First-principles data

- Zn₂Cd₃S₂Te₃ (space group Imm2, orthorhombic): PET-MAD-S 1.6+D3(BJ) (machine-learned potential) (remark: without LO-TO splitting) highest-frequency Γ mode without LO–TO splitting 296 cm^-1
- SrZrSO₆ (space group P312, trigonal): PBEsol (remark: without LO-TO splitting) highest-frequency Γ mode without LO–TO splitting 738 cm^-1
- K₅AuO₂Se (space group P4/mmm, tetragonal): HSE03+SOC (remark: without LO-TO splitting) highest-frequency Γ mode without LO–TO splitting 611 cm^-1
- K₂LiAgThO₄ (space group Cm, monoclinic): HSE06 (remark: without LO-TO splitting) highest-frequency Γ mode without LO–TO splitting 626 cm^-1
- Cu₄Zr₂Se₃S₃ (space group Cm, monoclinic), -3% (001) biaxial strain: PBEsol (remark: without LO-TO splitting) highest-frequency Γ mode without LO–TO splitting 356 cm^-1
- BN (space group F-43m), +1.2% uniaxial strain along [001]: HISS (remark: without LO-TO splitting) highest-frequency Γ mode without LO–TO splitting 1105 cm^-1; vs observed: unstrained BN (zinc blende (cubic), F-43m): highest zone-centre phonon = 1056 cm⁻¹ (Raman scattering)
- BaSrZn (space group F-43m, cubic): AM05 (remark: without LO-TO splitting) highest-frequency Γ mode without LO–TO splitting 98 cm^-1
- RbTaF₆ (space group Fm-3m, cubic): SevenNet-l3i5 (machine-learned potential) (remark: without LO-TO splitting) highest-frequency Γ mode without LO–TO splitting 680 cm^-1